Calculated properties

At the HSE level, trigonal Cs3Bi2Cl9 (space group P-3m1) shows a density of 3.720 g cm⁻³, an average nearest-neighbor distance of 2.906 angstrom, a length of lattice vector a of 7.803 angstrom, a cell length c of 9.615 angstrom and an average of the 3 shortest interatomic distances from the Bi site of 2.579 angstrom. Experimentally, it has a = 7.671, c = 9.458 Å (trigonal high-temperature modification, single crystal, 298 K, single-crystal X-ray diffraction). Experimentally, Cs3Bi2Cl9 (Pnma) has a density of 3.848 g/cm³ (298 K).
According to PET-MAD-S 1.6 (machine-learned potential), Al<sub>2</sub>Mg<sub>2</sub>Sr (space group I4/mmm, tetragonal) has an atomic volume of 25.6 Å³/atom.
According to optPBE-vdW, hexagonal FeInO<sub>3</sub> (under 3 GPa) (remark: not the ground state) has a net magnetic moment μ of 0.54 μB/atom.
According to HSE, LaAuZnGa2 (space group I-4m2) has an atomic volume of 20.4 Å³/atom.
According to PBEsol+DMFT, V3Mo3Ni2 (space group R32) has a maximum dynamically screened moment of a d shell in the paramagnetic state of 0.379 μB, a largest equal-time local magnetic moment of any d shell of 1.881 μB and a mass enhancement factor of 1.369.
According to HSE, CuAgCoBr4 (space group I-4) (+1.5% uniaxial strain along [110]) has a softest optical mode frequency at q = 0 (negative if unstable) of 36.27 cm^-1.
According to r2SCAN+D3(BJ)-ATM, α-cristobalite GeO<sub>2</sub> has an atomic volume of 14.3 Å³/atom. As measured, GeO2 (P42/mnm) has a volume of 9.22 Å³/atom (diffraction).
At the DFT-LDA level, CdGa<sub>2</sub>O<sub>4</sub> (space group P-42m, tetragonal) shows a softest optical mode frequency at q = 0 (negative if unstable) of 84.42 cm^-1.
According to LAK, CdPb<sub>3</sub>SSe<sub>2</sub>Te (space group Cm, monoclinic) has an electron effective mass m* of 0.92 m_0.
At the r2SCAN+SOC level, GaIn<sub>3</sub>N<sub>2</sub>Sb<sub>2</sub> (space group C2/m, monoclinic) shows an atomic volume of 20.2 Å³/atom.
According to GGA-PBEsol, LiYRhSb (space group F-43m) has a compression modulus of 107 GPa.
According to r²SCAN, KHSe (space group R3m) has a compression modulus of 14 GPa.
According to GGA-PBEsol, Cu<sub>2</sub>IrZn<sub>3</sub>Zr<sub>3</sub> (space group P-62m, hexagonal) has an electronic density of states near the Fermi level (within about 0.2 eV) of 0.684 states/eV per atom, a VRH shear modulus G of 59.59 GPa, a Hill-averaged Young's modulus of 156.9 GPa, an elastic constant C<sub>11</sub> of 246.0 GPa, an elastic constant C<sub>12</sub> of 97.18 GPa and an elastic constant C<sub>13</sub> of 115.2 GPa.
According to r2SCAN+D3(BJ), CdMg<sub>2</sub>Se<sub>4</sub>Zn (space group R3m, rhombohedral) (remark: doubtful: it includes the strain energy of another functional's geometry) has a ΔH<sub>f</sub> of -1.03 eV/atom.
At the HSE level, Ni<sub>2</sub>O<sub>6</sub>SbSc (space group R3, rhombohedral) (-1.5% isotropic strain within the (11-20) plane) (remark: not the ground state) shows an atomic volume of 10.6 Å³/atom.
According to GGA-PBEsol, epsilon-Bi2O3 (space group Pccn) (remark: without LO-TO splitting) has a highest-frequency Γ mode without LO–TO splitting of 584 cm^-1.
At the HISS+SOC level, SrPtAuZn (space group R3m) shows a theoretical band-gap energy of 0.00 eV.
According to MS0, Ba<sub>2</sub>F<sub>6</sub>Pb (space group Immm, orthorhombic) has a ΔH<sub>f</sub> of -3.42 eV/atom.
At the r²SCAN level, Al<sub>4</sub>GaP<sub>5</sub> (space group I-4m2, tetragonal) (same cell size and shape as GaAl<sub>4</sub>As<sub>5</sub>) shows a low-frequency dielectric constant of 10.8.
According to GGA-PBEsol, rhombohedral Sb (+1% isotropic strain within the (11-20) plane) has an atomic volume of 30.3 Å³/atom. In the lab, unstrained Sb (R-3m) shows a volume of 29.99 Å³/atom (78 K, diffraction).
According to HSE, KCdPO4 (space group I-4) has a theoretical smallest direct gap of 5.323 eV.
At the r2SCAN+D3(BJ) level, HfMgO<sub>3</sub> (space group R-3, rhombohedral) shows a low-frequency dielectric constant of 13.6.
According to PET-MAD-S 1.6 (machine-learned potential), GeSi<sub>7</sub> (space group I-42m, tetragonal) has an atomic volume of 20.5 Å³/atom.
According to DFT-LDA, BrClGaI (space group P2<sub>1</sub>/m, monoclinic) (remark: without LO-TO splitting) has a highest-frequency Γ mode without LO–TO splitting of 398 cm^-1.
According to r²SCAN, GeO<sub>8</sub>SiSn<sub>2</sub> (space group C2/m, monoclinic) has an electron effective mass m* of 0.26 m_0.
According to HISS+SOC, PSbSiZn (space group Cc, monoclinic) has a theoretical smallest direct gap of 1.628 eV.
According to GGA-PBEsol, ScPdSi (space group P-6m2) has a ΔH<sub>f</sub> of -1.00 eV/atom.
At the r²SCAN level, LaCu2BiO2Se2 (space group P4mm) shows an electron effective mass m* of 0.19 m_0.
According to HSE, BGa<sub>2</sub>InP<sub>4</sub> (space group Cm, monoclinic) has an atomic volume of 19.2 Å³/atom.
According to SOGGA11, TeZr (space group I4<sub>1</sub>md, tetragonal) has a theoretical band-gap energy of 0.00 eV.
According to GGA-PBEsol, CdTlSbTe (space group R3m) has a softest optical mode frequency at q = 0 (negative if unstable) of 24.74 cm^-1.
At the PET-OMAD-S (machine-learned potential) level, otavite (CdCO3) (space group R-3c) shows a VRH shear modulus G of 35.86 GPa, a Hill-averaged Young's modulus of 96.13 GPa, an elastic constant C<sub>11</sub> of 187.2 GPa, an elastic constant C<sub>12</sub> of 97.38 GPa, an elastic constant C<sub>13</sub> of 75.77 GPa and an elastic constant C<sub>33</sub> of 98.86 GPa.